Crystal; Symmetry; Case; Functional; Remark; Result; measured
Hf₂FePtBi₂; I4̄2d, #122; calculated at 600 K; r2SCAN meta-GGA; -; "median phonon mean free path for heat conduction 26 nm; median speed of heat-carrying phonons 2.0 km/s; median τph (heat carriers) 12 ps"; -
Ni3Te2; P21/m; -; r2SCAN meta-GGA; -; average volume per atom 17.3 Å³ per atom; volume 17.41 Å³/atom (diffraction)
BaSnO₂; P2₁/c, #14; -; r2SCAN + SOC; -; intrinsic charge-carrier density (ni, 900 K) 1.7e+15 cm^-3; -
GaSiO₃; P3̄1m, #162; calculated at 600 K; r2SCAN meta-GGA; -; "lattice thermal conductivity κL of an individual 100 nm crystallite along the a axis 11 W m-1 K-1; κL ∥ b (within one 100 nm grain) 11 W m-1 K-1; κL along c in a single 100 nm grain 4.5 W m-1 K-1"; -
K₂SmP₂S₇; C2, #5; calculated at 300 K; r2SCAN+rVV10; -; "median phonon mean free path for heat conduction 16 nm; median speed of heat-carrying phonons 2.2 km/s; median τph (heat carriers) 6.0 ps"; -
La₂Ni₂Zn; Immm, #71; -; r2SCAN meta-GGA; -; energy below which phonons contribute half of the electrical resistivity at 77 K 8.6 meV; -
Ba₃Bi₂MgO₉; P3̄m1, #164; -; r2SCAN meta-GGA; "has imaginary modes; may be too low, without LO-TO splitting"; largest phonon frequency in the Brillouin zone 678 cm^-1; -
Ca2PtScO6; P21/c; -; HSE06 hybrid DFT; -; "electronic part of the relative permittivity (εel) 7.92; n 2.81; double refraction 0.336; sub-bandgap reflectance 0.226; optical polarizability 19.9 Å³ per formula unit"; -
Ca2LaRuO6; P-1; -; r2SCAN meta-GGA; -; "Ca root mean square displacement (1D RMSD) at 0 K 0.049 Å; La root mean square displacement (1D RMSD) at 0 K 0.034 Å; Ru root mean square displacement (1D RMSD) at 0 K 0.030 Å; O root mean square displacement (1D RMSD) at 0 K 0.059 Å"; -
BaSrTa₂O₇; Immm, #71; holes in the valence band; HSE06 + SOC; -; "600 K Seebeck coefficient when doped to 1e+18 carriers per cubic centimeter 722 uV/K; 600 K Seebeck coefficient when doped to 1e+19 carriers per cubic centimeter 523 uV/K; 600 K Seebeck coefficient when doped to 1e+20 carriers per cubic centimeter 326 uV/K; 600 K Seebeck coefficient when doped to 1e+21 carriers per cubic centimeter 138 uV/K"; -
In(TeO₃)F; P2₁/c, #14; n-type conduction; r2SCAN + SOC; -; "600 K Seebeck coefficient when doped to 1e+18 carriers per cubic centimeter -683 uV/K; 600 K Seebeck coefficient when doped to 1e+19 carriers per cubic centimeter -485 uV/K; 600 K Seebeck coefficient when doped to 1e+20 carriers per cubic centimeter -289 uV/K; 600 K Seebeck coefficient when doped to 1e+21 carriers per cubic centimeter -108 uV/K"; -
Mg4SnGe; R-3m; -; r2SCAN meta-GGA; -; "Mg root mean square displacement (1D RMSD) at 0 K 0.061 Å; Sn root mean square displacement (1D RMSD) at 0 K 0.039 Å; Ge root mean square displacement (1D RMSD) at 0 K 0.044 Å"; -
La₄As₂O₃S₆; Iba2, #45; -; r2SCAN meta-GGA; -; calculated Eg (nonpolar reference) 1.08 eV; -
La₃CuSnSe₇; P6₃, #173; holes in the valence band; HSE06 + SOC; -; "highest power factor normalised by the relaxation time at 300 K 6.6 ×10¹⁰ W/(m K² s); highest power factor normalised by the relaxation time at 600 K 14 ×10¹⁰ W/(m K² s); highest power factor normalised by the relaxation time at 900 K 18 ×10¹⁰ W/(m K² s)"; -
half-Heusler TaPtGa; -; -; r2SCAN meta-GGA; signs depend on the cell's orientation; piezoelectric matrix element d14 (strain-charge form) 2.5 pC/N; -
Ba₂Mn₂As₂O; C2/m, #12; calculated at 600 K; r2SCAN meta-GGA; -; "median phonon mean free path for heat conduction 16 nm; median speed of heat-carrying phonons 2.2 km/s; median τph (heat carriers) 6.1 ps"; -